First-principles data

beta-Si3N4 (No. 176) was studied in DFT-PBEsol (remark: without LO-TO splitting), where its highest Γ-point phonon frequency equals 1040 cm^-1. Experiment gives Si3N4 (P63/m) a highest zone-centre phonon of 1045 cm⁻¹ (beta, ceramic, 300 K, micro-Raman). cubic FeP (No. 216) was studied in DFT (LDA) (remark: without LO-TO splitting), where its highest Γ-point phonon frequency equals 473 cm^-1. Within DFT-PBE, cubic CaLaTi2O6 (No. 225) (remark: without LO-TO splitting) is found to have a highest Γ-point phonon frequency of 777 cm^-1. cubic HfPtSi (No. 216) was studied in PET-MAD-S 1.6 (machine-learned potential) (remark: without LO-TO splitting), where its highest Γ-point phonon frequency equals 280 cm^-1. Within DFT-PBE, SnGe2SiO8 (C2) (remark: without LO-TO splitting) is found to have a highest Γ-point phonon frequency of 1015 cm^-1. Within DFT-PBEsol, hexagonal ThSi (No. 194) (+3% axial strain in the [0001] direction) (remark: without LO-TO splitting) is found to have a highest Γ-point phonon frequency of 270 cm^-1. Within DFT-PBE, cubic Ba2SnPbO6 (No. 225) (biaxially strained by +1% in the (001) plane) (remark: without LO-TO splitting) is found to have a highest Γ-point phonon frequency of 648 cm^-1. Ni2PdSn (Fm-3m) was studied in MACE-MPA-0 (machine-learned potential) (remark: without LO-TO splitting), where its highest Γ-point phonon frequency equals 182 cm^-1. tetragonal SrNb2O6 (No. 123) (biaxially strained by +1.5% in the (001) plane) was studied in DFT-PBEsol (remark: without LO-TO splitting), where its highest Γ-point phonon frequency equals 863 cm^-1. Within DFT-PBE, tetragonal zircon BiVO4 (uniaxially strained by +2.4% along [110], zero transverse strain) (remark: without LO-TO splitting) is found to have a highest Γ-point phonon frequency of 822 cm^-1. In experiments on unstrained BiVO4 (I41/amd), the highest zone-centre phonon is 858 cm⁻¹ (Raman). Within rigid-ion Morse (force field), rhombohedral CaAl2ZrO6 (No. 155) (remark: without LO-TO splitting) is found to have a highest Γ-point phonon frequency of 931 cm^-1. demicheleite-(Br) (BiSBr) (No. 62) was studied in r²SCAN+D3(BJ) (remark: without LO-TO splitting), where its highest Γ-point phonon frequency equals 298 cm^-1. When it is measured, the highest zone-centre phonon is 286.7 cm⁻¹ (Raman spectroscopy). orthorhombic SnGeO4 (No. 65) ([010]–[001] shear strain: +2.25%) was studied in DFT-PBE (remark: without LO-TO splitting), where its highest Γ-point phonon frequency equals 744 cm^-1. Within PBE+D3(BJ), rhombohedral W4SeS7 (No. 160) (biaxially strained by +1% in the (0001) plane) (remark: without LO-TO splitting) is found to have a highest Γ-point phonon frequency of 422 cm^-1. A sheet of GeSSe (on the lattice of SnSSe) was studied in PET-OMat-S (machine-learned potential) (remark: without LO-TO splitting), where its highest Γ-point phonon frequency equals 309 cm^-1. cubic InAs (No. 205) was studied in revPBE (remark: without LO-TO splitting), where its highest Γ-point phonon frequency equals 201 cm^-1. As measured, InAs (F-43m) has a highest zone-centre phonon of 216.3 cm⁻¹ (Raman line scan). Within PET-OMat-S+D3(BJ) (machine-learned potential), trigonal Be2BiI (No. 156) (remark: without LO-TO splitting) is found to have a highest Γ-point phonon frequency of 502 cm^-1. orthorhombic MgCu2ZnO4 (No. 47) was studied in MACE-MPA-0 (machine-learned potential) (remark: without LO-TO splitting), where its highest Γ-point phonon frequency equals 458 cm^-1. cubic LiCNi3 (No. 221) was studied in DFT-PBE (remark: without LO-TO splitting), where its highest Γ-point phonon frequency equals 611 cm^-1. monoclinic Ga5AlN6 (No. 8) was studied in GFN1-xTB (tight binding) (remark: without LO-TO splitting), where its highest Γ-point phonon frequency equals 511 cm^-1. Cs4GaPCl12 (R-3m) was studied in SevenNet-0 (machine-learned potential) (remark: doubtful: it relaxed to a cell whose proportions differ from the given one's by over 8%; without LO-TO splitting), where its highest Γ-point phonon frequency equals 451 cm^-1. Within DFT-PBEsol, a sheet of InGaS2 (on the lattice of InGaSe2) (remark: without LO-TO splitting) is found to have a highest Γ-point phonon frequency of 301 cm^-1. cubic CuSe (No. 216) was studied in DFT-r2SCAN (remark: without LO-TO splitting), where its highest Γ-point phonon frequency equals 208 cm^-1. Experimentally, CuSe (hexagonal CuSe, P63/mmc) has a highest zone-centre phonon of 262 cm⁻¹ (powder, micro-Raman spectroscopy). An ultrathin sheet of TiS2 (constrained to the TiSe2 lattice) was studied in PET-OMat-S (machine-learned potential) (remark: without LO-TO splitting), where its highest Γ-point phonon frequency equals 341 cm^-1. cubic Ti2MoNi (No. 225) was studied in DFT-PBEsol (remark: without LO-TO splitting), where its highest Γ-point phonon frequency equals 270 cm^-1. Within DFT-PBEsol, Al2PSb (R-3m) (remark: without LO-TO splitting) is found to have a highest Γ-point phonon frequency of 311 cm^-1. Within r²SCAN+rVV10, β-SnSe (biaxially strained by +1.6% in the (010) plane) (remark: without LO-TO splitting) is found to have a highest Γ-point phonon frequency of 176 cm^-1. orthorhombic CdZn2O3 (No. 44) (biaxially strained by -0.75% in the (001) plane) was studied in DFT-PBEsol (remark: without LO-TO splitting), where its highest Γ-point phonon frequency equals 531 cm^-1. orthorhombic TaNb (No. 65) was studied in DFT-r2SCAN (remark: without LO-TO splitting), where its highest Γ-point phonon frequency equals 168 cm^-1. Within DFT-PBEsol, cubic BaTiO3 (No. 221) (remark: without LO-TO splitting) is found to have a highest Γ-point phonon frequency of 464 cm^-1. As measured, BaTiO3 (P4mm) has a highest zone-centre phonon of 515 cm⁻¹ (single crystal, Raman). Within PBE+D3(BJ), cinnabar-type HgSe ((0001) biaxial strain, ε_∥ = +2.25%, ε_⊥ = 0) (remark: without LO-TO splitting) is found to have a highest Γ-point phonon frequency of 212 cm^-1. Experimentally, unstrained HgSe (F-43m) has a highest zone-centre phonon of 133 cm⁻¹ (90 K, Raman scattering). Within MACE-MPA-0+D3(BJ) (machine-learned potential), trigonal GaYO3 (No. 156) (remark: without LO-TO splitting) is found to have a highest Γ-point phonon frequency of 658 cm^-1.